PET-MAD-S 1.6 (machine-learned potential) gives Si$_2$GeSn (space group Pmm2) (shear strain of +1.5% between the [100] and [001] directions) an energy relative to the unstrained cell of 0.889 meV/atom and a shear stress of 0.747 GPa.
SevenNet-l3i5 (machine-learned potential) gives Al4P2AsSb (space group Pmm2) (+2% uniaxial strain along [010], other dimensions held) an energy relative to the unstrained cell of 3.251 meV/atom and a uniaxial stress, positive in tension of 2.170 GPa.
GGA-PBE gives Ag$_3$CuI$_4$ (space group P-43m) (under biaxial strain of +1.6% in the (110) plane) a density of 5.367 g/cm³, a mean distance to the nearest neighbour of 2.743 Å, a shortest distance from Ag to its first shell of neighbours of 2.877 Å, a longest distance from Ag to its first shell of neighbours of 2.884 Å and a strain normal to the (110) plane of -1.701 %.
BLYP predicts that cubic K2SiF6 (space group Fm-3m) (+1.6% uniaxial strain along [001], other dimensions held) has a mean electron effective mass of 0.55 m_e.
MACE-MPA-0 (machine-learned potential) gives GaGeSiO6 (space group P2) (remark: without LO-TO splitting) a highest zone-center phonon frequency of 982 cm-1.
PET-MAD-S 1.6 (machine-learned potential) predicts that MgCu2 (space group Fd-3m) has a lowest optical phonon at the zone centre (negative if imaginary) of 106.0 cm⁻¹.
When unstrained SrNbO3 (Pnma) is measured, the volume is 13.07 Å³/atom (diffraction). SevenNet-l3i5 (machine-learned potential) gives cubic perovskite SrNbO$_3$ (space group Pm-3m) (under biaxial strain of -2.25% in the (110) plane) a volume of 13 Å³/atom.
Experiment gives unstrained EuO (rock salt, Fm-3m) an ordered moment of 6.9 μB (for Eu). LDA gives europium(II) oxide (space group Fm-3m) (+1% uniaxial deformation along [111], cell otherwise fixed) a mean Fermi velocity of 1.370 10⁵ m/s and a largest spin moment on one atom of 6.670 μB.
PET-OMat-S (machine-learned potential) gives MnFe2Pt3 (space group P2/m) a volume of 14 Å³/atom.
LDA gives Ba$_2$YTaF$_{12}$ (space group C222) (-2% uniaxial deformation along [010]) a computed smallest direct gap of 4.449 eV.
GGA-PBE predicts that SnSi2Ge3 (space group Cc) (+0.75% biaxial strain in the (001) plane) (remark: doubtful: the gap is so narrow that the bands may be inverted) has a mean electron effective mass of 0.12 m_e.
GGA-PBE predicts that IrPt$_2$PdSi$_4$ (space group Pm) (+3% uniaxial deformation along [001], cell otherwise fixed) has a mean distance to the nearest neighbour of 2.439 Å, a shortest distance from Ir to its first shell of neighbours of 2.437 Å and a longest distance from Ir to its first shell of neighbours of 3.034 Å.
Stillinger-Weber (force field) predicts that CdHgZnS$_3$ (space group P3m1) (under biaxial strain of -2.4% in the (0001) plane) (remark: without LO-TO splitting) has a highest zone-center phonon frequency of 454 cm-1.
r²SCAN predicts that a free-standing 2D crystal of arsenic(III) selenide (strained +0.8% along both in-plane axes) (remark: doubtful: it relaxed to a cell whose proportions differ from the given one's by over 8%) has a computed smallest direct gap of 2.332 eV.
In the lab, unstrained TiO2 (anatase, I41/amd) shows a highest zone-centre phonon of 639 cm⁻¹ (powder, Raman). PET-MAD-S 1.6 (machine-learned potential) predicts that anatase titania (+2.4% uniaxial deformation along [001], cell otherwise fixed) (remark: without LO-TO splitting) has a highest zone-center phonon frequency of 598 cm-1.
PET-OMat-S (machine-learned potential) predicts that ScAlN2 (space group P4/mmm) has a shear modulus (Hill average) of 164.3 GPa, a Young's modulus (Hill average) of 390.7 GPa, an elastic constant C11 of 454.1 GPa, an elastic constant C12 of 55.23 GPa, an elastic constant C13 of 124.0 GPa and an elastic constant C33 of 368.7 GPa.
r²SCAN gives CaSnPb$_2$ (space group P4/mmm) a volume of 29 Å³/atom.
HSE gives a free-standing 2D crystal of germanium monosulfide (remark: doubtful) an ionization energy of 7.1 eV.
Experimentally, MgS (Fm-3m) has a volume of 17.61 Å³/atom (diffraction). MACE-MPA-0 (machine-learned potential) predicts that magnesium sulphide (space group P6$_3$mc) has a volume of 23 Å³/atom.
PET-OMat-S (machine-learned potential) gives a free-standing 2D crystal of niobium disulphide a mean in-plane Young's modulus of the sheet of 72.76 N/m.
GGA-PBEsol predicts that KScSn$_2$O$_6$ (space group P4/mmm) (fixed KGdSn$_2$O$_6$ cell) has a mean distance to the nearest neighbour of 2.170 Å and a mean distance from the Sc site to its 12 nearest neighbours of 2.672 Å.
PBE+D3(BJ) predicts that NbSn2Se6 (space group C2/m) (on the lattice of NbPt2Se6) has a density of states within about 0.2 eV of the Fermi level of 0.290 states/eV per atom.
r²SCAN predicts that Ca$_3$AsI$_3$ perovskite has a hole mass (harmonic mean over directions) of 0.393 m_e, a shear modulus (Hill average) of 21.29 GPa, a Young's modulus (Hill average) of 52.55 GPa, an elastic constant C11 of 76.53 GPa and an elastic constant C12 of 11.09 GPa.
GGA-PBE gives Ba$_2$TiPbO$_6$ (space group Fm-3m) (remark: doubtful: it includes the strain energy of another functional's geometry) a formation energy of -2.4 eV/atom.